DFT results

We ran AM05 on W3Fe (space group Fm-3m) (remark: not the ground state; without LO-TO splitting) and found that its highest optical phonon frequency at Γ is 208 cm⁻¹. We ran GGA-PBEsol on ScPdGa (space group P-6m2) (remark: without LO-TO splitting) and found that its highest optical phonon frequency at Γ is 233 cm⁻¹. When KAlO2 (space group P63/mmc) is calculated with r²SCAN (remark: without LO-TO splitting), the highest optical phonon frequency at Γ is 792 cm⁻¹. We ran PET-OMAD-S (machine-learned potential) on ordered Ta0.5Nb0.5Ru3 (space group P4/mmm) (remark: without LO-TO splitting) and found that its highest optical phonon frequency at Γ is 217 cm⁻¹. When Mo2O3 (space group R-3c) (under uniaxial strain of +0.5% in the [11-20] direction) is calculated with PET-MAD-S 1.6 (machine-learned potential) (remark: without LO-TO splitting), the highest optical phonon frequency at Γ is 660 cm⁻¹. We ran HSE on Rb2NaZnF6 (space group Fm-3m) (on the lattice of K2NaZnF6) (remark: without LO-TO splitting) and found that its highest optical phonon frequency at Γ is 462 cm⁻¹. When Si (space group Ia-3) is calculated with GFN1-xTB (tight binding) (remark: without LO-TO splitting), the highest optical phonon frequency at Γ is 387 cm⁻¹. In the lab, Si (diamond, Fd-3m) shows a highest zone-centre phonon of 15.56 THz (Raman spectroscopy). When CsKRb2Li4Te4 (space group I4mm) (+0.75% biaxial strain in the (001) plane) is calculated with r²SCAN (remark: without LO-TO splitting), the highest optical phonon frequency at Γ is 315 cm⁻¹. When Ga2S2Te (space group Cc) (under uniaxial strain of -3% in the [100] direction) is calculated with HSE (remark: without LO-TO splitting), the highest optical phonon frequency at Γ is 395 cm⁻¹. When HfSnO4 (space group P21/m) is calculated with GGA-PBEsol (remark: without LO-TO splitting), the highest optical phonon frequency at Γ is 680 cm⁻¹. We ran vdW-DF on MoS2 (space group R-3m) (at the lattice parameters of HfS2) (remark: doubtful; without LO-TO splitting) and found that its highest optical phonon frequency at Γ is 297 cm⁻¹. Experimentally, unstrained MoS2 (P63/mmc) has a highest zone-centre phonon of 470 cm⁻¹ (300 K, infrared reflectivity). When Na2AcLaSe4 (space group P2/m) is calculated with SevenNet-0 (machine-learned potential) (remark: without LO-TO splitting), the highest optical phonon frequency at Γ is 152 cm⁻¹. We ran HSE03 on ZnPd2Cu (space group Fm-3m) (remark: without LO-TO splitting) and found that its highest optical phonon frequency at Γ is 204 cm⁻¹. We ran GGA-PBEsol on ordered Cd0.25Zn0.75O (space group Pmm2) (remark: without LO-TO splitting) and found that its highest optical phonon frequency at Γ is 526 cm⁻¹. When Ba3S2Se (space group P-3m1) is calculated with PET-OMAD-S (machine-learned potential) (remark: without LO-TO splitting), the highest optical phonon frequency at Γ is 224 cm⁻¹. When TiRh3 (space group Pm-3m) (under uniaxial strain of +3% in the [111] direction) is calculated with PET-MAD-S 1.6 (machine-learned potential) (remark: without LO-TO splitting), the highest optical phonon frequency at Γ is 233 cm⁻¹.